Simulation summary

## Fe2CoZn (space group P4/mmm)
DFT (PBE) results
density of states within about 0.2 eV of the Fermi level: 0.555 states/eV per atom
mean Fermi velocity: 3.490 10⁵ m/s
spin polarisation near the Fermi level: -57.69 %
shear modulus (Hill average): 69.05 GPa
Young's modulus (Hill average): 182.0 GPa
elastic constant C11: 201.6 GPa

## L12 NiAu3
DFT (PBEsol) results
volume: 15.4 Å³/atom

## lithium niobite (LiNbO2), +1% (0001) biaxial strain
DFT (PBE) results
volume: 9.9 Å³/atom
measured: unstrained LiNbO2 (P63/mmc): volume 9.66 Å³/atom (diffraction)

## Co2PtSi6 (space group P-3m1)
PET-OMat-S (machine-learned potential) results
lowest optical phonon at the zone centre (negative if imaginary): 71.27 cm⁻¹